Simulation summary

We ran PET-OMat-S (machine-learned potential) on AuTe2I [Pmma] and found that its volume is 32.2 Å³/atom. Experimentally, AuTe2I (Pmma) has a volume of 30.24 Å³/atom (diffraction).

We ran PBE on IrRhCo<sub>2</sub> [#166] and found that its volume is 12.9 Å³/atom.

We ran PET-OMat-S (machine-learned potential) on LuNiFeO4 [R3m] (+3.6% biaxial strain in the (0001) plane) and found that its volume is 12.7 Å³/atom.

We ran PBEsol on AgAlSeS [#24] and found that its volume is 22.3 Å³/atom.

We ran r²SCAN on ordered Ga<sub>0.5</sub>Al<sub>0.5</sub>P [#115] ((001) biaxial strain, ε = -1%) and found that its volume is 20.2 Å³/atom.

When CuAsO<sub>2</sub> [#11] (at a pressure of 4 GPa) is calculated with PBE, the volume is 12.4 Å³/atom.

We ran PBE on ordered Zn<sub>0.5</sub>Hg<sub>0.5</sub>La<sub>2</sub>Se<sub>4</sub> [#82] and found that its volume is 32.4 Å³/atom.

When Ge<sub>2</sub>TiSnO<sub>6</sub> [#160] is calculated with PBE, the volume is 13.3 Å³/atom.